DFT results

DFT (r2SCAN) predicts that PdCl3 (C2/c) has an avg. Bader charge (Pd) of 0.91 e and an avg. Bader charge (Cl) of -0.30 e.

r²SCAN+rVV10 gives C4H12N2O9SU (#12) a mean Bader atomic volume of nitrogen of 6.5 Å3, a mean Bader atomic volume of hydrogen of 5.8 Å3, a mean Bader atomic volume of uranium of 14.7 Å3, a mean Bader atomic volume of carbon of 9.2 Å3, a mean Bader atomic volume of oxygen of 16.3 Å3 and a mean Bader atomic volume of sulfur of 3.5 Å3.

r²SCAN with spin–orbit coupling predicts that KO8ScSe2 (#12) has a VB spin splitting of 0.00 meV, a spin-splitting parameter α of the valence band of 0.00 eV Å, a conduction-band spin splitting of 0.00 meV and a conduction-band spin-splitting coefficient α of 0.00 eV Å.

hybrid DFT (HSE06) predicts that AlCa3Na3P4 (#186) has a theoretical band gap of 1.91 eV.

r²SCAN+U gives Cr2FeO24P6Ti3 (#1) an iron 3d occupation number per atom of 6.1, a Fe 3d-band center vs. VBM (occupied states) of -3.40 eV, a chromium 3d occupation number per atom of 4.3, a Cr 3d-band center vs. VBM (occupied states) of -2.08 eV, a titanium 3d occupation number per atom of 1.9 and a Ti 3d-band center vs. VBM (occupied states) of -6.52 eV.

r²SCAN+rVV10 shifted to the HSE06 gap gives SiTe4V2 (#14) a n∞ of 3.91, an electronic part of the relative permittivity (εel) of 15.3, a real part of the complex refractive index at 589 nm of 4.30, a static electronic birefringence of 0.932, a double refraction for 589 nm light of 0.723 and a photon energy at which the direct absorption coefficient reaches 1 μm⁻¹ of 1.38 eV.

r²SCAN with spin–orbit coupling predicts that Li4Ba2SrAs4 (Immm) has a VB spin splitting of 0.00 meV, a spin-splitting parameter α of the valence band of 0.00 eV Å, a conduction-band spin splitting of 0.00 meV and a conduction-band spin-splitting coefficient α of 0.00 eV Å.

DFT (r2SCAN) predicts that Ba3SrIr2O9 (C2/c) has a Vzz(Sr) of 1.92 ×10²¹ V/m², a ηQ(Sr) of 0.85, an absolute value of eQV_zz/h at the strontium nucleus of 14.2 MHz and a highest zero-field quadrupole resonance frequency of the Sr nuclei of 2.22 MHz.

DFT (r2SCAN) gives LiCeNp2Se4 (P2/m) an atomic volume of 25.9 A^3/atom.

DFT (r2SCAN) gives Ru5SiTi4 (#123) a formation energy from the elements of -0.82 eV atom⁻¹.

hybrid DFT (HSE06) predicts that GeS5Y2 (#14) has a theoretical smallest direct gap of 3.01 eV and a theoretical E_gap with SO coupling of 2.86 eV.

DFT (r2SCAN) gives CuFe2Pt (#123) a plasma frequency ωp of 5.99 eV, a vF,rms of 5.71 ×10⁵ m/s, a ρλ of 9.84 ×10⁻¹⁶ Ω m², a lowest plasma frequency ωp of 5.41 eV, a maximum Drude plasma frequency of 6.26 eV and a product of bulk resistivity and mean free path (ρ0λ) along the optimal axis of 9.10 ×10⁻¹⁶ Ω m².

DFT (r2SCAN) predicts that Co3Sc2 (#71) has a ρλ figure of merit along the worst transport axis of 43.1 ×10⁻¹⁶ Ω m².

r²SCAN+rVV10 gives Cl4F2HfRb2 (#12) an absolute value of eQV_zz/h at the hafnium nucleus of 3194 MHz, a highest zero-field quadrupole resonance frequency of the Hf nuclei of 684 MHz, a Vzz(Cl) of 6.55 ×10²¹ V/m², a ηQ(Cl) of 0.42, an absolute value of eQV_zz/h at the chlorine nucleus of 12.9 MHz and a highest zero-field quadrupole resonance frequency of the Cl nuclei of 6.65 MHz.

Experimentally, Ni3Se4 (C2/m) has a band gap of 0 eV (metallic, no gap). hybrid DFT (HSE06) gives wilkmanite (Ni3Se4) (#12) a theoretical band gap of 0.00 eV.

r²SCAN+rVV10 gives Fr2RbYCl6 (Fm-3m) an avg. Bader charge (Fr) of 0.91 e, an avg. Bader charge (Rb) of 0.85 e, an avg. Bader charge (Y) of 2.17 e and an avg. Bader charge (Cl) of -0.81 e.